DFT results

At the GGA-PBEsol level, MnNiB₂P₂ [Pm, #6] (biaxial ε_∥ = -2.4%, (010) plane) shows a maximum first-shell P–neighbour separation r_max of 2.381 Å and an out-of-plane strain ε_⊥ for the (010) orientation of 2.461 %.
According to GGA-PBEsol, Ba₃Ti₂O₇ [Fmm2, #42] ((001)-plane biaxial strain: +2%, cell clamped out of plane) (remark: doubtful) has a directionally averaged hole effective mass (harmonic mean) of 1.469 m_e.
According to GGA-PBE, Ir2Pt2GeSi3 [Pm] (-1% biaxial strain in the (001) plane) has a computed electronic band gap of 0.0 eV.
According to PBE+U, Na₃GdAu₂In₆ [P6₃/mmc, #194] has a volume per atom of 26 Å³/atom.
At the GGA-PBE level, gallium-I (2 GPa) shows a volume per atom of 20 Å³/atom. Measurements on Ga (Cmce) at ambient pressure find a volume of 19.47 Å³/atom (diffraction).
According to GGA-PBEsol, La₃TiSc₂O₉ [Cmmm, #65] has a DOS within ~0.4 eV of E_F of 0.390 states/eV per atom, a spin polarization near E_F of 13.47 % and a maximum site-projected spin moment of 0.321 μ_B.
At the r²SCAN level, Pb₂ZrSnO₆ [P4mm, #99] shows a formation enthalpy of -2.2 eV per atom.
According to GGA-PBE, LiCuVO4 [Imma] (-4.5% biaxial strain in the (010) plane) has a maximum site-projected spin moment of 0.591 μ_B. Experiment gives unstrained LiCuVO4 (orthorhombically distorted inverse spinel, Imma) an ordered moment of 0.31 μB (single crystal, for Cu, elastic neutron diffraction).
According to PET-MAD-S 1.6 (machine-learned potential), RbBr₂Cl [P4/mmm, #123] has a volume per atom of 43 Å³/atom.
At the GGA-PBEsol level, face-centered cubic iridium shows a volume per atom of 14 Å³/atom. In experiments on it, the volume is 14.15 Å³/atom (diffraction).
According to HSE06@PBE, a sheet of InSbSe3 (remark: doubtful) has an IP of 5.5 eV.
According to PET-OMat-S (machine-learned potential), Na₂PdGeO₄ [P-3m1, #164] has a lowest zone-center optical phonon frequency (negative if imaginary) of -85.13 cm-1.